First-principles data

Task: estimate the hybrid DFT (HSE06) result for VO2 (vanadium(IV) oxide) (space group P21/c, #14).
Answer: computed band gap 2.2 eV
In the lab, VO2 (P21/c) shows a band gap of 0.7 eV (monoclinic, low-temperature semiconducting phase).

Task: estimate the hybrid DFT (HSE06) result for Rb4S3 (space group Pmmm, #47).
Answer: computed band gap 2.5 eV

Q: What does DFT (r2SCAN) give for LiAlH4 (LAH) (space group Pnc2, #30)?
A: The computed band gap is 4.1 eV.

Q: What does hybrid DFT (HSE06) give for BaAu2SiS4 (space group I-42m)?
A: The computed band gap is 0.7 eV.

Task: estimate the GW (G0W0 from r2SCAN) result for β-NaFeO2-type lithium gallium sulfide (start: r²SCAN).
Answer: computed band gap 5.0 eV
When it is measured, the band gap is 4.15 eV (orthorhombic Pna21, single crystal, optical absorption).

Task: estimate the hybrid DFT (HSE06) result for AgCd2GaS4 (space group Pmn21).
Answer: computed band gap 2.2 eV
As measured, it has an optical gap of 2.15 eV (orthorhombic, 300 K).

Task: estimate the DFT (r2SCAN) result for alpha-sodium metathioantimonite.
Answer: computed band gap 1.2 eV
Measurements on it find a band gap of 1.73 eV (monoclinic, powder, 300 K, UV-Vis diffuse reflectance).

Q: What does hybrid DFT (HSE06) give for KCsS3 (space group Pnma, #62)?
A: The computed band gap is 2.4 eV.

Task: estimate the an optimally tuned hybrid with spin-orbit coupling result for Cd2Cs4Br3Cl5 (space group Pm, #6).
Answer: computed band gap 7.1 eV

Task: estimate the r2SCAN+U result for Fe2TlO5 (space group P-1, #2).
Answer: computed band gap 0.3 eV

Task: estimate the HSE06+D3 result for Tl2Hg3S4 (space group C2/c).
Answer: computed band gap 2.2 eV
As measured, it has an optical gap of 2.05 eV (at an unstated temperature).

Task: estimate the hybrid DFT (HSE06) result for NiCs2Br6 (space group Fm-3m, #225).
Answer: computed band gap 1.2 eV

Q: What does hybrid DFT (HSE06) give for TlYSe2 (space group P-3m1)?
A: The computed band gap is 1.0 eV.

Q: What does GW (G0W0 from r2SCAN) give for TaAcMgRaO6 (space group P42/mmc, #131) (start: r²SCAN)?
A: The computed band gap is 5.8 eV.

Q: What does DFT (r2SCAN) give for RbMnO4 (rubidium permanganate) (space group Pnma, #62)?
A: The computed band gap is 2.3 eV.

Task: estimate the r2SCAN+U result for Fe3Cs4I5O24 (space group P2, #3).
Answer: computed band gap 0.1 eV